Formula  Symmetry  System  Functional  Cell volume per atom [A^3/atom]  measured
SnSi$_{3}$  P-4m2, No. 115  -0.8% [100] uniaxial strain  r²SCAN  23.3  -
TiVSiGe  Cmm2  -  PBEsol  14.1  -
Cu  -  biaxially strained by -0.8% in the (001) plane  r²SCAN  11.4  unstrained Cu (Fm-3m): volume = 11.50 Å³/atom (diffraction)
CsO$_{3}$Br  R3m, No. 160  -  LAK  19.8  -